Calculations on LiGa3GeBiSb (R3m) with r2SCAN+D4 yield an average volume per atom of 24.3 Å³/atom.
With r2SCAN, we obtain for As2 Ba2 Ni1 (C2/c) an average volume per atom of 28.4 Å³/atom.
With r2SCAN, we obtain for Hf1 Li1 N3 Th1 (Pnma) (no spin) an average volume per atom of 12.2 Å³/atom.
Calculations on La8 O28 Tc3 Zr5 (R$\bar{3}$m) with r2SCAN yield an average volume per atom of 14.0 Å³/atom.
With r2SCAN+U, we obtain for CaCuO2 (P4/mmm) an average volume per atom of 11.7 Å³/atom.
With r2SCAN+U, we obtain for ZnPdV2O6 (Cm) an average volume per atom of 11.6 Å³/atom.
With r2SCAN+rVV10, we obtain for CuAu5Se3 (P1) an average volume per atom of 20.7 Å³/atom.
With r2SCAN, we obtain for Mo1 Nb2 O6 (P2$_{1}$/c) an average volume per atom of 11.6 Å³/atom.
Calculations on Ga1 Ge1 Mn3 Y1 (P$\bar{6}$m2) with r2SCAN yield an average volume per atom of 17.7 Å³/atom.
Calculations on Co1 Pt2 (I4$_{1}$/amd) with r2SCAN yield an average volume per atom of 14.2 Å³/atom.
Calculations on Co1 Li2 O12 P4 (Pnma) with HSE06 yield an average volume per atom of 11.7 Å³/atom.
With HSE06, we obtain for calcite-type AlBO3 (R-3c) an average volume per atom of 7.9 Å³/atom. Measurements on it find a volume of 7.91 Å³/atom (diffraction).